Computed values

| formula | symmetry | method | result | measured |
|---|---|---|---|---|
| (0001)-oriented 2H-MoS2 surface | - | r²SCAN+D4 | VBM depth below vacuum 5.68 eV | MoS2 (2H monolayer, P63/mmc): ionisation energy = 6.02 eV (monolayer, UPS) |
| Tm2Zr5Nb | Amm2, no. 38 | r²SCAN | D_calc 7.68 g/cm3; energy relative to competing phases 97 meV per atom; DOS(EF) 0.72 per eV per atom | - |
| baddeleyite-type TiO2 | P21/c, no. 14 | Meep, on r²SCAN with the gap of HSE06 | efficiency of one zone of a flat lens at a wavelength of 532 nm 65 % | - |
| Rb4Cu2HgO4 | P21/c, no. 14 | r²SCAN+U | average volume per atom 23.6 Å^3/atom | - |